At the DFT-r2SCAN level, K1 N1 Na2 (Fm3̄m, #225) shows a net spin moment of 0.0 μ_B/atom.
Experimentally, ZnCo2O4 (Fd-3m) has a band gap of 1.3 eV (film, x-ray photoemission and absorption with optical spectroscopy). At the r2SCAN+U level, ZnCo2O4 (I-4) shows a calculated minimum direct band gap of 1.53 eV.
At the r2SCAN+U level, Sr3Ni2O6 (C2/m) shows a ΔE_f of -2.2 eV atom⁻¹.
According to r2SCAN+rVV10, TlCo2SbO6 (C2/m) has an incompressibility of 77 GPa.
At the PBE+U level, Mn4 O5 Zn1 (I4̄, #82) shows a net spin moment of 0.0 μ_B/atom.
In the lab, Ga1 O6 Y3 (Cmc21) shows a band gap of 5.49 eV (powder, UV-visible absorption). According to DFT-r2SCAN, Ga1 O6 Y3 (Cmc2₁, #36) has a calculated minimum direct band gap of 4.55 eV.
At the r2SCAN+rVV10 level, Tl2SeCl2F4 (I4/mmm) shows a net spin moment of 0.0 μ_B/atom.
According to DFT-PBE, Bi1 Sb1 Ti6 (P4̄m2, #115) has an elastic shear modulus of 16 GPa and an E of 45 GPa.
At the DFT-HSE06 level, La1 Na1 O6 W1 Zn1 (C2/m, #12) shows a calculated minimum direct band gap of 4.78 eV.
According to r2SCAN+rVV10, Mn1 O1 P1 Th1 (P4/nmm, #129) (species: H2O) has a −ΔE_rxn for H₂O uptake of 3.17 eV per molecule and a relative mass taken up as H₂O in the first step of 1.1 %.
According to r2SCAN+U, EuRhH2 (P4/mmm) has a total-energy difference between valence configurations (trivalent minus divalent) of 0.73 eV per ion and a volume reduction of the trivalent state relative to the divalent state of 6.4 %.
At the DFT-r2SCAN level, Ni4 Sb4 Zr3 (I4̄2m, #121) shows a theoretical density of 7.47 g/cm³, a ΔE vs. competing phases of -72 meV atom⁻¹ and a cohesive energy per atom of 4.90 eV atom⁻¹.
At the DFT-r2SCAN level, Au2 Ga2 Sn1 (P6₃/mmc, #194) shows a theoretical density of 10.62 g/cm³, a ΔE vs. competing phases of -10 meV atom⁻¹, a cohesive energy per atom of 3.35 eV atom⁻¹ and a D(E_F) of 0.31 per eV per atom.
According to DFT-PBE, Cr1 F6 In2 Na1 (Fm3̄m, #225) has an incompressibility of 41 GPa.
At the DFT-r2SCAN level, NdIrP (I41md) shows a volume per atom of 20 Å³ per atom.
At the DFT-r2SCAN level, Lu3GeB (Pm-3m) shows a net spin moment of 0.0 μ_B/atom.
According to DFT-r2SCAN, Li1 Mn1 Ni1 Si1 (F4̄3m, #216) has a volume per atom of 12 Å³ per atom.
According to r2SCAN+D4, ordered HfI₁.₅Br₁.₅ (Pmmn, #59) has a reaction energy for release of solid iodine of 1.23 eV per I atom.
At the DFT-PBE level, Be1 F3 H1 (I2₁2₁2₁, #24) shows a net spin moment of 0.0 μ_B/atom.
At the DFT-PBE level, B1 Co1 Cr1 (Pnma, #62) shows an elastic shear modulus of 158 GPa and an E of 402 GPa.
At the DFT-PBE level, Ag3 Bi2 Cs1 Rb2 (R3̄m, #166) shows a volume per atom of 38 Å³ per atom.
According to r2SCAN+U, Cr1 Mn3 O8 (C2/m, #12) has a volume expansion upon Li insertion of 5.1 %, an average Li insertion potential vs. Li metal of 2.86 V, an average Li binding energy at interstitial sites of 2.86 eV atom⁻¹, an inserted Li per f.u. of 1 and an energy above the convex hull of competing phases when fully loaded with lithium of 87 meV atom⁻¹.
According to DFT-r2SCAN, CsMgNpS3 (Cmcm) has a theoretical density of 4.50 g/cm³ and a cohesive energy per atom of 4.44 eV atom⁻¹.
At the DFT-r2SCAN level, P5 Ta1 V4 (P6̄m2, #187) shows a ΔE_f of -0.9 eV atom⁻¹.
According to r2SCAN+rVV10, Br2 F1 W1 (C2/m, #12) has a calculated minimum direct band gap of 1.80 eV.
At the DFT-r2SCAN level, B3 Cl1 O5 Sr1 (P4̄2₁m, #113) shows a theoretical density of 3.00 g/cm³, a ΔE vs. competing phases of 92 meV atom⁻¹ and a cohesive energy per atom of 6.26 eV atom⁻¹.
According to vdW-DF3-opt2, Ho1 Te3 (Cmcm, #63) has a theoretical density of 7.73 g/cm³, a ΔE vs. competing phases of -20 meV atom⁻¹ and a D(E_F) of 0.24 per eV per atom.
According to DFT-r2SCAN, Li4 O12 Pt5 (C2/c, #15) has a theoretical density of 8.40 g/cm³, a ΔE vs. competing phases of -9 meV atom⁻¹ and a cohesive energy per atom of 4.41 eV atom⁻¹.
According to r2SCAN+U, Cr3 Mo1 O8 (P2, #3) has a net spin moment of 0.7 μ_B/atom.
Measurements on MgAgSb (I-4c2) find a Young's modulus of 55 GPa (polycrystal, nanostructure, indentation). According to r2SCAN+rVV10, beta-MgAgSb (P4/nmm) has an elastic shear modulus of 19 GPa and an E of 53 GPa.
As measured, BaSiF6 (R-3m) has a volume of 13.08 Å³/atom (diffraction). According to r2SCAN0, BaSiF6 (R-3m) has a volume per atom of 13 Å³ per atom.
At the DFT-r2SCAN level, Br1 Cr2 Cu1 Se3 (R3̄m, #166) shows a ΔE_f of -0.7 eV atom⁻¹.